Calculated properties

Formula	Space group	System	Functional	Remark	Result	experiment
fourfold vacancy beside Nb and Mg in HfO2 at Δμ(O) = −1.8 eV	-	-	HSE06 hybrid DFT	-	thermal trap depth of the first electron 2.30 eV; optical ionisation energy of the first captured electron 3.37 eV; correlation energy U of the defect center 0.582 eV	-
Mg2ThN2	P-3m1, #164	(10-12) surface plane	r2SCAN meta-GGA	-	specific surface energy 0.81 J/m2	-
CuNb3PS4	Pmm2	-	r2SCAN meta-GGA	-	formation energy per atom -1.07 eV/atom	-
GaN: GaN with 1 C, 1 Ga and 1 O added, and 2 N removed, in charge state +1, structure f07102	-	-	our DFT code (PBEsol)	-	total energy change from the initial state -0.20 eV	-
Ni4SiP	Pmn21	(120) surface	learned potential, on a structure that it relaxed and DFT didn't	-	H adsorption energy from a machine-learned potential (structure relaxed with the same potential) -0.46 eV	-
rorisite (CaClF)	P4/nmm	-	HSE06 hybrid DFT	-	calculated smallest direct gap 7.26 eV	-
Mo3Si6H	C2, #5	NSP calculation	r2SCAN meta-GGA	-	mass density 6.14 g/cm^3; E_coh 4.99 eV/atom; DOS at EF 0.204 per eV per atom	-
SnSe doped to 10^19.6 cm⁻³ with sodium and grown at 700 °C with the anion chemical potential a fraction 1 of the way from the anion-poor to the anion-rich limit	-	-	VASP (PBEsol)	-	log10 p (cm^-3) 20.50; EA − EV 0.00147 eV; log₁₀ of the charge carried by compensating defects in e per cm³ 15.72; μ − μ_sat -0.412 eV	-
CeRh3B	Pm-3m, #221	-	r2SCAN meta-GGA	-	mass density 10.24 g/cm^3; energy above the lowest-energy combination of other phases -1 meV per atom; E_coh 6.09 eV/atom; DOS at EF 0.81 per eV per atom	-
AlSi3C4	P-43m, #215	(221) surface plane	r2SCAN meta-GGA	-	specific surface energy 2.44 J/m2	-
MgIn2Se4	I-4, #82	-	r2SCAN+rVV10	-	formation energy per atom -0.91 eV/atom	-
CuAuI2	Cmme, #67	-	r2SCAN+rVV10	-	formation energy per atom -0.09 eV/atom	-
HoNi2Ge2	I4/mmm, #139	(103) surface plane	r2SCAN meta-GGA	-	r2SCAN-calculated energy of nondissociative adsorption of H2 -0.25 eV	-
ZrSiO4	I41/amd	-	DD-r2SCANH with spin-orbit coupling	-	calculated energy band gap 7.71 eV	band gap 7.1 eV (estimate from synchrotron-excited luminescence spectra)
CsRb2BN2	P4_2/mnm, #136	(112) surface plane	r2SCAN+rVV10	-	specific surface energy 0.42 J/m2	-
MgZn2-type YRe2	-	(10-10) surface plane	DFT (PBE)	-	vacuum work function 3.17 eV	-
30 nm of Ge with 1×10²⁰ cm⁻³ Ga on 1.5×10¹⁷ cm⁻³ As, after 3 s at 750 °C	-	-	VASP (PBE)	-	active dopant concentration at zero depth 9.99 10¹⁹ cm⁻³	-
Th3Ga4	Immm, #71	(010) surface plane	DFT (PBE)	-	specific surface energy 0.98 J/m2	-
ThNiSn	Pnma, #62	(101) surface plane	RPBE	-	DFT-RPBE energy of side-by-side CH4 dissociation products -0.02 eV	-
Tl2SiSe3	P-1, #2	-	HSE06 hybrid DFT	-	calculated smallest direct gap 2.21 eV	-
SnS, doped with 10^19.55 cm⁻³ Na, grown at 550 °C with anion share 1	-	-	HSE (33% exact exchange) defect energies in mass action	-	log10 p (cm^-3) 19.60; log₁₀ of the charge carried by compensating defects in e per cm³ 15.28; μ − μ_sat -0.120 eV	-
SrRh2	Fd-3m, #227	-	r2SCAN meta-GGA	-	cell volume per atom 19.0 A^3/atom	-
La5Tl3	I4/mcm, #140	-	DFT (PBE)	-	magnetization M 0.00 Bohr magnetons per atom	-
Tl2Zn3Ga4S12	I-4, #82	-	r2SCAN+rVV10	-	calculated energy band gap 1.81 eV	-
ZrO2: monoclinic ZrO2 with 1 C and 2 Y added, and 2 Zr removed, structure e88b20	-	-	our DFT code (PBEsol)	-	total energy change from the initial state -0.45 eV	-
Mo3TcC4	P-6m2, #187	-	r2SCAN meta-GGA	-	cell volume per atom 10.2 A^3/atom	-
Ga21In15N36:Hg (thickness 800 nm, background doping 4e17 cm⁻³)	-	-	HSE06 multiphonon and radiative capture in SRH statistics	-	log10 of the Shockley–Read–Hall lifetime -6.02 s	-
NaMgVO4	R-3	-	r2SCAN meta-GGA	-	calculated smallest direct gap 4.10 eV	-
delta-AuSn	P63/mmc	-	r2SCAN meta-GGA	-	formation energy per atom -0.13 eV/atom	formation enthalpy -30.5 kJ/mol (hexagonal, 298 K)
SmPt2B2C	I4/mmm, #139	compare: mixture	DFT-LDA	4f levels left out	V0 (LDA) 12.57 A^3/atom; LDA formation energy -0.659 eV/atom	-
hexagonal CoNiP	P-62m	(11-21) surface	RPBE	on the NiP side of (11−21), nearest to Co and P	RPBE activation energy for N2 dissociation from the gas phase 2.44 eV; RPBE energy barrier for N2 dissociation from the molecularly adsorbed state 2.59 eV; DFT-RPBE transition state energy for dissociative chemisorption of N2 2.44 eV; DFT-RPBE energy of side-by-side N2 dissociation products 0.97 eV	-
CaAl2O(BO3)2	R32	-	r2SCAN+rVV10	-	electron DOS mass 0.54 m_0; electron effective mass in the lightest direction 0.49 m_0; maximum directional electron effective mass 0.58 m_0; energy of the next band above the CBM at the same k-point, relative to the CBM 2.08 eV; m*_DOS,h 20.61 m_0; mh* along the lightest direction 3.40 m_0	-